First-principles data

formula & symmetry & system & theory & remark & calculated band gap [eV] & lab value \\
\hline
tetragonal lithium silver aluminum phosphide Li2AgAlP2 & P-4m2, no. 115 & - & DFT-HSE06 & - & 1.64 & - \\
hexagonal tungsten molybdenum selenide WMo2Se6 & P-62m, no. 189 & - & DD-r2SCANH with spin-orbit coupling & - & 1.68 & - \\
rhombohedral yttrium titanium chloride YTiCl7 & R3, no. 146 & - & DFT-HSE06 & - & 2.70 & - \\
orthorhombic SSeSr & Ima2, no. 46 & - & r2SCAN+rVV10 & - & 1.27 & - \\
PrTaO4 & P2/c & - & DFT-HSE06 & 4f levels left out & 5.70 & - \\
cubic Na2S & - & - & DFT-HSE06 & - & 3.53 & - \\
orthorhombic sodium magnesium manganese oxide Na5Mg2Mn5O14 & Cmcm, no. 63 & - & r2SCAN+rVV10 & - & 0.49 & - \\
monoclinic cesium bismuth oxide CsBiO2 & C2/c, no. 15 & - & r2SCAN+rVV10 & - & 2.65 & - \\
ScNiGe2 & Cmcm & - & DFT-r2SCAN & - & 0.00 & - \\
zircon-type O4ScV & I4_1/amd, no. 141 & - & DD-r2SCANH & - & 4.90 & optical gap 3.49 eV (77 K, lowest band of the luminescence excitation spectrum) \\
trigonal I2LiNSr2 & P-3m1, no. 164 & - & DFT-HSE06 & - & 3.03 & - \\
orthorhombic Cl5Ge2Rb & Ama2, no. 40 & - & DFT-HSE06 & - & 3.71 & - \\
orthorhombic lutetium hafnium tantalum oxide LuHfTaO6 & Pna2_1, no. 33 & - & GW (G₀W₀@r2SCAN) & - & 6.43 & - \\
monoclinic AsCsF7Sb & P2_1, no. 4 & - & r2SCAN+D3 & - & 5.04 & - \\
orthorhombic CdCsSSbTe2 & Cmc2_1, no. 36 & - & DFT-HSE06 & - & 1.36 & - \\
vacancy-ordered double perovskite Br6Cs2Pd & - & - & DFT-HSE06 & - & 1.64 & band gap 1.6 eV (vacancy-ordered perovskite, direct) \\
tetragonal ClF2Mn & P4/mbm, no. 127 & - & r2SCAN+U & - & 0.00 & - \\
tetragonal barium iron copper arsenide BaFe2Cu4As2 & P4/mmm, no. 123 & - & r2SCAN+rVV10 & - & 0.00 & - \\
tetragonal barium silver oxide BaAg2O4 & P4_2/mmc, no. 131 & - & r2SCAN+rVV10 & - & 1.25 & - \\
hexagonal BLiO3Zn & P-6, no. 174 & - & DFT-HSE06 & - & 5.04 & - \\
monoclinic thallium tin sulfide Tl2SnS3 & C2/m, no. 12 & - & DFT-HSE06 & - & 1.56 & band gap 1.44 eV (monoclinic) \\
monoclinic rubidium indium sulfide Rb3InS3 & C2/m, no. 12 & - & DFT-HSE06 & - & 3.41 & - \\
triclinic BrCl2Ni & P-1, no. 2 & - & DFT-HSE06 & - & 2.15 & - \\
rhombohedral potassium manganese oxide KMnO4 & R-3m, no. 166 & - & DFT-HSE06 & - & 3.38 & - \\
tetragonal manganese titanium oxide MnTiO4 & I4_1md, no. 109 & - & DFT-r2SCAN & - & 1.15 & - \\
monoclinic sodium terbium oxide NaTbO2 & C2, no. 5 & permittivity: PBEsol & an optimally tuned hybrid with PBEsol's permittivity & 4f levels left out & 6.50 & - \\
RbCdAs & P-6m2 & - & DFT-r2SCAN & - & 0.05 & - \\
chalcopyrite AgAlSe2 & I-42d, no. 122 & - & HSEsol & - & 2.24 & band gap 2.55 eV (chalcopyrite) \\
La2MgSnO6 & P21/c & - & an optimally tuned hybrid with spin-orbit coupling & - & 6.44 & - \\
triclinic rubidium aluminum tungsten oxide RbAlW2O8 & P-1, no. 2 & - & DD-r2SCANH with spin-orbit coupling & - & 7.24 & - \\
monoclinic neodymium dysprosium oxide Nd2Dy4O9 & Cm, no. 8 & - & DFT-HSE06 & 4f levels left out & 5.26 & - \\
orthorhombic thallium barium bromide TlBaBr3 & Pnma, no. 62 & - & DFT-r2SCAN & - & 4.28 & - \\